Calculated properties

Cs2CuInBr6 in Fm-3m by PBE+D3 (remark: without LO-TO splitting) → top zone-centre optical mode 146 cm-1
ZnSiCl6 in R-3 by MACE-MPA-0 (machine-learned potential) (remark: without LO-TO splitting) → top zone-centre optical mode 323 cm-1
YAlN2 in R-3m by PBEsol (remark: without LO-TO splitting) → top zone-centre optical mode 622 cm-1
YSc2GaN4 in P4/mmm by PBE (remark: without LO-TO splitting) → top zone-centre optical mode 716 cm-1
Pd6GeSi2 in P-62m by MACE-MPA-0 (machine-learned potential) (remark: without LO-TO splitting) → top zone-centre optical mode 341 cm-1
YSc2InN4 in I4/mmm, +6.75% shear, axes [110] and [001] by AM05 (remark: without LO-TO splitting) → top zone-centre optical mode 542 cm-1
TaP (tantalum phosphide) in Fm-3m by PBEsol (remark: without LO-TO splitting) → top zone-centre optical mode 282 cm-1 [experiment: TaP (I41md): highest zone-centre phonon 411 cm⁻¹ (single crystal, Raman at room temperature)]
Ti2PdPtSi4 in Pm by MACE-MPA-0 (machine-learned potential) (remark: doubtful: it relaxed to a cell whose proportions differ from the given one's by over 8%; without LO-TO splitting) → top zone-centre optical mode 326 cm-1
Ga (gallium) in Cmce, +1.2% biaxial strain parallel to (100) by PBE (remark: without LO-TO splitting) → top zone-centre optical mode 219 cm-1 [experiment: unstrained Ga (Cmce): highest zone-centre phonon 246 cm⁻¹ (Raman scattering)]
TiS2 (titanium(IV) sulfide), sheet by PBE (remark: without LO-TO splitting) → top zone-centre optical mode 372 cm-1
Zn2SeTe in P-4m2 by PBEsol (remark: without LO-TO splitting) → top zone-centre optical mode 195 cm-1
CsCl-type RbI in Pm-3m by PBE (remark: without LO-TO splitting) → top zone-centre optical mode 52 cm-1 [experiment: RbI (Fm-3m): highest zone-centre phonon 76 cm⁻¹ (film, far-infrared transmission)]
SnSi2C3 in P3m1 by PBE (remark: without LO-TO splitting) → top zone-centre optical mode 850 cm-1
omega-phase titanium, +0.8% biaxial strain parallel to (11-20) by MACE-MPA-0 (machine-learned potential) (remark: without LO-TO splitting) → top zone-centre optical mode 175 cm-1
MgSiO3 in C2/m by r2SCAN+D3(BJ)-ATM (remark: without LO-TO splitting) → top zone-centre optical mode 1055 cm-1 [experiment: MgSiO3 (R-3): highest zone-centre phonon 802 cm⁻¹ (powder, 293 K, Raman spectroscopy)]
RuCoInAl in P4mm by MACE-MPA-0 (machine-learned potential) (remark: without LO-TO splitting) → top zone-centre optical mode 254 cm-1
Hg6ZnSeTe6 in R3m by PET-OMAD-S (machine-learned potential) (remark: without LO-TO splitting) → top zone-centre optical mode 180 cm-1
Pd4HfSi in Pmmn by MACE-MPA-0 (machine-learned potential) (remark: without LO-TO splitting) → top zone-centre optical mode 289 cm-1
Hg5Se4Te in I-4m2, -1% [001] uniaxial strain by PBEsol (remark: without LO-TO splitting) → top zone-centre optical mode 164 cm-1
Lu (lutetium) in P63/mmc by CHGNet 0.3.0 (machine-learned potential) (remark: without LO-TO splitting) → top zone-centre optical mode 86 cm-1
Cd2HgTe3 in I-4m2, -0.8% biaxial strain in the (001) plane by PBEsol (remark: without LO-TO splitting) → top zone-centre optical mode 150 cm-1
Y4Sc3AlN8 in P2/m by PET-OMat-S (machine-learned potential) (remark: without LO-TO splitting) → top zone-centre optical mode 608 cm-1
LiLa2ZnIn2 in P-6m2 by PET-OMat-S (machine-learned potential) (remark: without LO-TO splitting) → top zone-centre optical mode 353 cm-1
1T-nickel ditelluride, +1.5% biaxial strain parallel to (10-10) by LDA (remark: without LO-TO splitting) → top zone-centre optical mode 225 cm-1